Q: What does r²SCAN give for Heusler TiCu2Al ((111) biaxial strain, ε = -2.4%)?
A: The length of lattice vector a is 5.917 Å, the calculated density is 6.482 g cm⁻³, the ⟨dNN⟩ is 2.536 Å, the shortest center-to-vertex distance in the Ti coordination polyhedron is 2.548 Å, the maximum first-shell bond length around titanium is 2.605 Å and the ε⊥ (normal to the (111) plane) is 1.421 %.
Experimentally, unstrained TiCu2Al (Fm-3m) has a = 6.024 Å (diffraction).

Q: What does HSE give for Al4PAsSb2 [Cm]?
A: The length of lattice vector a is 13.73 Å, the unit-cell parameter b is 4.146 Å, the lattice parameter c is 7.197 Å, the calculated density is 3.766 g cm⁻³, the ⟨dNN⟩ is 2.470 Å and the β angle of the conventional unit cell is 100.0 degrees.

Task: estimate the GGA-PBEsol result for FeGe2 [P4/mmm] (moments aligned ferromagnetically).
Answer: length of lattice vector a 2.814 Å, lattice parameter c 5.347 Å, calculated density 7.890 g cm⁻³ and ⟨dNN⟩ 2.457 Å
When FeGe2 (tetragonal, I4/mcm) is measured, the density is 7.7 g/cm³.

Task: estimate the HSE result for Cu2GaAlS4 [I-4] (+1.5% uniaxial strain along [110]).
Answer: length of lattice vector a 5.394 Å, lattice parameter c 10.41 Å, calculated density 3.859 g cm⁻³, ⟨dNN⟩ 2.286 Å, shortest center-to-vertex distance in the S coordination polyhedron 2.264 Å and maximum first-shell bond length around sulfur 2.344 Å

Task: estimate the HSE result for ZnAl4As4S [R3m] ((0001) biaxial strain, ε = -1.2%).
Answer: length of lattice vector a 3.946 Å, lattice parameter c 48.98 Å, calculated density 3.810 g cm⁻³, ⟨dNN⟩ 2.396 Å, shortest center-to-vertex distance in the Zn coordination polyhedron 2.415 Å and maximum first-shell bond length around zinc 2.436 Å

Task: estimate the GGA-PBEsol result for TiMoPtSi3 [Amm2].
Answer: length of lattice vector a 3.270 Å, unit-cell parameter b 4.026 Å, lattice parameter c 13.00 Å, calculated density 8.211 g cm⁻³ and ⟨dNN⟩ 2.519 Å

Task: estimate the HSE result for Li2Ti7Nb6O30 [P3] (ε_[1-100] = -4.5%, uniaxial).
Answer: length of lattice vector a 4.972 Å, lattice parameter c 23.47 Å, calculated density 4.448 g cm⁻³, ⟨dNN⟩ 1.847 Å, shortest center-to-vertex distance in the Li coordination polyhedron 1.876 Å and maximum first-shell bond length around lithium 2.026 Å

Task: estimate the GGA-PBEsol result for Co2NiCu3Sn2 [Pm] (ε_[001] = -0.5%, uniaxial).
Answer: length of lattice vector a 4.646 Å, unit-cell parameter b 4.226 Å, lattice parameter c 5.289 Å, calculated density 9.667 g cm⁻³, ⟨dNN⟩ 2.548 Å and shortest center-to-vertex distance in the Co coordination polyhedron 2.520 Å

Q: What does r²SCAN give for Sc2FeRuCo4C2 [I4/mmm]?
A: The length of lattice vector a is 5.427 Å, the lattice parameter c is 7.877 Å, the calculated density is 7.252 g cm⁻³ and the ⟨dNN⟩ is 2.087 Å.

Q: What does r²SCAN give for InBi2 [P6/mmm]?
A: The length of lattice vector a is 5.723 Å, the lattice parameter c is 3.315 Å, the calculated density is 9.409 g cm⁻³, the ⟨dNN⟩ is 3.308 Å, the shortest center-to-vertex distance in the Bi coordination polyhedron is 3.304 Å and the maximum first-shell bond length around bismuth is 3.696 Å.

Q: What does HSE give for HgZn2Te3 [Cc]?
A: The length of lattice vector a is 7.683 Å, the unit-cell parameter b is 13.33 Å, the lattice parameter c is 7.682 Å, the calculated density is 6.390 g cm⁻³, the ⟨dNN⟩ is 2.686 Å and the β angle of the conventional unit cell is 109.4 degrees.

Task: estimate the r²SCAN result for ordered In0.8Ga0.2Sb [R-3m].
Answer: length of lattice vector a 4.261 Å, lattice parameter c 52.09 Å, calculated density 6.921 g cm⁻³, ⟨dNN⟩ 2.987 Å, shortest center-to-vertex distance in the Sb coordination polyhedron 2.896 Å and maximum first-shell bond length around antimony 3.068 Å

Task: estimate the GGA-PBEsol result for LuMn6Se8 [Fm-3m] (ε_[111] = -1%, uniaxial) (remark: not the ground state).
Answer: length of lattice vector a 11.88 Å, calculated density 4.497 g cm⁻³, ⟨dNN⟩ 2.506 Å, shortest center-to-vertex distance in the Se coordination polyhedron 2.476 Å, maximum first-shell bond length around selenium 2.489 Å and mean lateral strain ε_lat 0.409 %

Q: What does GGA-PBEsol give for Ga7P5Sb2 [R3m] (-1.5% biaxial strain in the (10-10) plane)?
A: The length of lattice vector a is 3.998 Å, the lattice parameter c is 67.41 Å, the calculated density is 4.796 g cm⁻³, the ⟨dNN⟩ is 2.367 Å, the shortest center-to-vertex distance in the P coordination polyhedron is 2.316 Å and the maximum first-shell bond length around phosphorus is 2.410 Å.

Q: What does GGA-PBEsol give for SrMnIrAs2 [F222] (ε_[001] = -1.6%, uniaxial)?
A: The length of lattice vector a is 5.625 Å, the unit-cell parameter b is 5.629 Å, the lattice parameter c is 12.09 Å, the calculated density is 8.412 g cm⁻³, the ⟨dNN⟩ is 2.596 Å and the shortest center-to-vertex distance in the Ir coordination polyhedron is 2.434 Å.

Q: What does GGA-PBEsol give for FeB [Cmcm] (ε_[010] = +1%, uniaxial) (remark: doubtful)?
A: The length of lattice vector a is 2.833 Å.
In the lab, FeB (Cmcm) shows a = 2.951, b = 7.564, c = 2.953 Å (powder, X-ray diffraction, on the paper's own axes).

Task: estimate the r²SCAN result for Ta5W2 [C2/m] (-1% biaxial strain in the (001) plane).
Answer: length of lattice vector a 10.22 Å, unit-cell parameter b 3.224 Å, lattice parameter c 7.376 Å, calculated density 17.58 g cm⁻³, ⟨dNN⟩ 2.748 Å and shortest center-to-vertex distance in the W coordination polyhedron 2.725 Å

Q: What does HSE give for ferroelectric LiNbO3 [R3c]?
A: The length of lattice vector a is 5.130 Å, the lattice parameter c is 13.83 Å, the calculated density is 4.673 g cm⁻³, the ⟨dNN⟩ is 1.906 Å, the shortest center-to-vertex distance in the Li coordination polyhedron is 2.061 Å and the maximum first-shell bond length around lithium is 2.236 Å.
Measurements on it find a = 5.147, c = 13.862 Å (hexagonal) and a density of 4.64 g/cm³ (trigonal, X-ray density).

Q: What does r²SCAN give for Nb3Si2 [P4/mbm] (P = 5 GPa)?
A: The length of lattice vector a is 6.679 Å, the lattice parameter c is 3.470 Å, the calculated density is 7.185 g cm⁻³, the ⟨dNN⟩ is 2.514 Å, the shortest center-to-vertex distance in the Nb coordination polyhedron is 2.571 Å and the maximum first-shell bond length around niobium is 2.663 Å.

Task: estimate the r²SCAN result for brookite (TiO2) ((001) biaxial strain, ε = -0.75%).
Answer: length of lattice vector a 5.111 Å, unit-cell parameter b 9.126 Å, lattice parameter c 5.499 Å, calculated density 4.136 g cm⁻³, ⟨dNN⟩ 1.883 Å and shortest center-to-vertex distance in the Ti coordination polyhedron 1.868 Å
When TiO2 (Pbca) is measured, a = 5.145, b = 9.184, c = 5.447 Å (diffraction, on the paper's own axes). When unstrained TiO2 (brookite, Pbca) is measured, the density is 4170 kg/m³.

Q: What does HSE06+D3 give for Cl [Pbca] (P = 2 GPa)?
A: The length of lattice vector a is 7.019 Å, the unit-cell parameter b is 7.022 Å, the lattice parameter c is 8.323 Å, the calculated density is 2.296 g cm⁻³, the ⟨dNN⟩ is 1.967 Å and the shortest center-to-vertex distance in the Cl coordination polyhedron is 1.967 Å.
As measured, Cl2 (solid, Cmce) at ambient pressure has a density of 2.03 g/cm³ (solid state).

Task: estimate the r²SCAN result for Sn3Se4 [C2/m] ((001) biaxial strain, ε = -1%).
Answer: length of lattice vector a 15.35 Å, unit-cell parameter b 3.989 Å, lattice parameter c 7.067 Å, calculated density 5.740 g cm⁻³, ⟨dNN⟩ 2.807 Å and shortest center-to-vertex distance in the Se coordination polyhedron 2.770 Å

Task: estimate the r²SCAN result for Au2Al3 [P-3m1].
Answer: length of lattice vector a 4.290 Å, lattice parameter c 5.546 Å, calculated density 8.921 g cm⁻³ and ⟨dNN⟩ 2.580 Å

Q: What does r²SCAN give for ZrNi2In5 [I4/mmm] ((001) biaxial strain, ε = +0.5%)?
A: The length of lattice vector a is 4.363 Å, the lattice parameter c is 15.83 Å, the calculated density is 8.627 g cm⁻³, the ⟨dNN⟩ is 2.737 Å, the shortest center-to-vertex distance in the In coordination polyhedron is 2.621 Å and the maximum first-shell bond length around indium is 3.212 Å.

Task: estimate the r²SCAN result for Ga4NP2As [Cm] (-3% uniaxial strain along [001]).
Answer: length of lattice vector a 12.38 Å, unit-cell parameter b 3.775 Å, lattice parameter c 6.273 Å, calculated density 4.960 g cm⁻³, ⟨dNN⟩ 2.165 Å and shortest center-to-vertex distance in the N coordination polyhedron 1.970 Å

Q: What does r²SCAN give for VMn2GaO6 [R3] ((0001) biaxial strain, ε = +0.8%)?
A: The length of lattice vector a is 5.102 Å, the lattice parameter c is 13.56 Å, the calculated density is 5.319 g cm⁻³, the ⟨dNN⟩ is 1.937 Å, the shortest center-to-vertex distance in the O coordination polyhedron is 1.903 Å and the maximum first-shell bond length around oxygen is 2.141 Å.

Q: What does r²SCAN give for Ti7CoCu8 [Pmm2] (ε_[001] = +1.5%, uniaxial)?
A: The length of lattice vector a is 3.079 Å, the unit-cell parameter b is 12.13 Å, the lattice parameter c is 5.908 Å, the calculated density is 6.792 g cm⁻³, the ⟨dNN⟩ is 2.527 Å and the shortest center-to-vertex distance in the Co coordination polyhedron is 2.437 Å.

Q: What does GGA-PBEsol give for Ag4InSn2Sb [I4/mmm]?
A: The length of lattice vector a is 5.677 Å, the lattice parameter c is 11.33 Å, the calculated density is 8.234 g cm⁻³ and the ⟨dNN⟩ is 2.817 Å.

Task: estimate the GGA-PBEsol result for MoCoPt2 [P4/mmm].
Answer: length of lattice vector a 3.782 Å, lattice parameter c 3.865 Å, calculated density 16.37 g cm⁻³ and ⟨dNN⟩ 2.674 Å

Task: estimate the GGA-PBEsol result for NiCo4Ge2 [R-3m] ((0001) biaxial strain, ε = +0.75%).
Answer: length of lattice vector a 3.901 Å, lattice parameter c 18.90 Å, calculated density 8.793 g cm⁻³, ⟨dNN⟩ 2.341 Å, shortest center-to-vertex distance in the Co coordination polyhedron 2.313 Å and maximum first-shell bond length around cobalt 2.750 Å

Task: estimate the r2SCAN+D3(BJ) result for ordered TiS1.5Te0.5 [P3m1] (P = 6 GPa).
Answer: length of lattice vector a 3.394 Å, lattice parameter c 11.27 Å, calculated density 4.720 g cm⁻³, ⟨dNN⟩ 2.440 Å, shortest center-to-vertex distance in the S coordination polyhedron 2.348 Å and maximum first-shell bond length around sulfur 2.406 Å

Q: What does HSE give for LaSeCl [Pnma]?
A: The length of lattice vector a is 7.619 Å, the unit-cell parameter b is 4.348 Å, the lattice parameter c is 9.109 Å, the calculated density is 5.576 g cm⁻³ and the ⟨dNN⟩ is 2.978 Å.
In the lab, LaSeCl (Pnma) shows a = 7.606, b = 4.335, c = 9.101 Å (on the paper's own axes).